Simulation summary

PBEsol predicts that cubic BaVO₃ (-1.5% uniaxial strain parallel to [111]) has a unit-cell edge length a of 3.888 Å, a density of 6.679 g cm⁻³, a ⟨d_NN⟩ of 2.101 Å, a distance from barium to the closest atom in its first coordination shell of 2.732 Å, a distance from Ba to its farthest first-shell neighbor of 2.766 Å and an average Poisson strain of 0.330 %. As measured, unstrained BaVO3 (Pm-3m) has a = 3.943 Å (295 K, Rietveld analysis of diffraction data).
r²SCAN gives alpha-tantalum hemicarbide (space group P3̄m1) (-1.5% isotropic strain within the (112̄0) plane) a unit-cell edge length a of 3.087 Å, a c-axis length of 4.872 Å, a density of 15.25 g cm⁻³, a ⟨d_NN⟩ of 2.162 Å, a distance from tantalum to the closest atom in its first coordination shell of 2.162 Å and a distance from Ta to its farthest first-shell neighbor of 2.190 Å. In the lab, unstrained Ta2C (P-3m1) shows a = 3.097, c = 4.94 Å and a density of 15.1 g/cm³ (298 K).
HSE06 predicts that NaCaLuH₆ (space group P6̄) (+1.6% isotropic strain within the (112̄0) plane) has a unit-cell edge length a of 5.829 Å, a c-axis length of 3.460 Å, a density of 4.029 g cm⁻³, a ⟨d_NN⟩ of 2.201 Å, a distance from hydrogen to the closest atom in its first coordination shell of 2.164 Å and a distance from H to its farthest first-shell neighbor of 2.639 Å.
r²SCAN predicts that Ti₂SiMoC₄ (space group P3m1) has a unit-cell edge length a of 3.232 Å, a c-axis length of 10.88 Å, a density of 4.519 g cm⁻³ and a ⟨d_NN⟩ of 1.972 Å.